| Compound | Symmetry | System | Method | Remark | Calculated direct band gap [eV] | measured |
|---|---|---|---|---|---|---|
| monoclinic Sc<sub>3</sub>YAl<sub>2</sub>N<sub>6</sub> | Cm | - | PBE | - | 2.683 | - |
| trigonal Li<sub>2</sub>Ba<sub>2</sub>Mg<sub>2</sub>O<sub>5</sub> | P-3m1 | - | HSE06@PBE | - | 3.555 | - |
| cubic Li<sub>2</sub>NaAs | Fm-3m | - | LDA | - | 1.812 | - |
| monoclinic Li<sub>4</sub>MgZnSiGeO<sub>8</sub> | Pm | at 6 GPa | r2SCAN+D3(BJ) | - | 4.983 | - |
| WSSe | R3m | - | LDA | - | 1.884 | WSSe (alloy, P63/mmc): optical gap 1.77 eV (1 layer, micro-photoluminescence peak) |
| orthorhombic titanium orthosilicate | F222 | - | HSE06 | - | 5.340 | - |
| rhombohedral Sn<sub>4</sub>GeSeTe<sub>4</sub> | R3m | - | PBEsol | - | 0.188 | - |
| β-Ge3N4 | P63/m | +3% biaxial strain in the (0001) plane, other dimensions held | HSE06@PBE | - | 2.729 | - |
| tetragonal MgLaLuO<sub>4</sub> | I4mm | at 4.5 GPa | PBE | - | 3.027 | - |
| rhombohedral Sc<sub>2</sub>In<sub>2</sub>AlN<sub>5</sub> | R3m | +2.4% biaxial strain in the (0001) plane | PBE | - | 1.485 | - |
| orthorhombic sodium aurate | Cmcm | - | HSE06@PBE | - | 3.507 | - |
| ceria (CeO2) | Fm-3m | +1.5% uniaxial strain along [111] | HSE06 | - | 3.571 | unstrained CeO2 (fluorite, Fm-3m): smallest direct gap 3.37 eV (powder, diffuse reflectance) |
| tetragonal MgSn<sub>5</sub>O<sub>6</sub> | P4mm | - | HSE03 | - | 1.973 | - |
| tetragonal Sr<sub>2</sub>ZrHfO<sub>6</sub> | P4/mmm | - | PBE | - | 3.726 | - |
| LaNbO4 | P-4m2 | on the lattice of YNbO4 | PBE | - | 1.530 | LaNbO4 (C2/c): optical gap 4.35 eV (from a fit that allows for excitons, at an unstated temperature, by diffuse reflectance, on a powder) |
| monoclinic Al<sub>6</sub>AsP<sub>2</sub>Sb<sub>3</sub> | Cm | -0.8% uniaxial strain along [001] | PBE+D3(BJ) | - | 0.365 | - |
| trigonal elemental selenium | P3<sub>2</sub>21 | +1.6% uniaxial strain along [11-20] | GLLB-SC | - | 1.040 | unstrained Se (P3221): smallest direct gap 1.95 eV (at an unstated temperature) |
| orthorhombic HfSnO<sub>4</sub> | Cmmm | +1.2% uniaxial strain along [100] | GW (G0W0 from PBEsol) | - | 3.885 | - |
| anatase-type zirconium oxide | - | - | HSE06@PBE | - | 6.093 | ZrO2 (monoclinic, P21/c): smallest direct gap 5.3 eV (electron energy loss spectroscopy) |
| hexagonal MoSeTe | P-6m2 | -1.5% biaxial strain in the (0001) plane | HSE06@PBE | - | 1.171 | - |
| monoclinic GeCSi<sub>10</sub> | Cm | - | LDA | doubtful: the gap is so narrow that the bands may be crossed or inverted | 0.089 | - |
| monoclinic La<sub>2</sub>YLuO<sub>6</sub> | Pm | -3.6% uniaxial strain along [010] | HSE06@PBE | - | 5.807 | - |
| hexagonal W<sub>3</sub>MoTe<sub>8</sub> | P-6m2 | - | PBE0@PBE | - | 1.982 | - |
| tetragonal Sr<sub>2</sub>TiSnO<sub>6</sub> | I4/m | at 8 GPa | HSE06 | - | 4.858 | - |
| trigonal GaAlAs<sub>2</sub> | P3m1 | -2% biaxial strain in the (0001) plane | HSE06@PBE | - | 1.641 | - |
| Li5AgCl6 | P-3m1 | -4.5% uniaxial strain along [1-100], other dimensions held | PBE | - | 3.547 | - |
| trigonal Ga<sub>2</sub>AlP<sub>3</sub> | P3m1 | +1.2% uniaxial strain along [1-100] | GW (G0W0 from PBE) | - | 2.647 | - |
| rhombohedral magnesium silicon nitride | R3m | - | r2SCAN | - | 2.139 | MgSiN2 (Pna21): smallest direct gap 6.35 eV (film, optical transmittance) |
| orthorhombic BC<sub>2</sub>N | Pmm2 | - | PBE | - | 1.891 | - |
| monoclinic Ga<sub>2</sub>Al<sub>2</sub>P<sub>3</sub>As | Pm | - | HSE06@PBE | - | 2.099 | - |
| tetragonal SnGeO<sub>2</sub> | P4/nmm | - | LDA | - | 0.808 | - |
| SnCSi2O8 | Cmmm | - | HSEsol | - | 3.609 | - |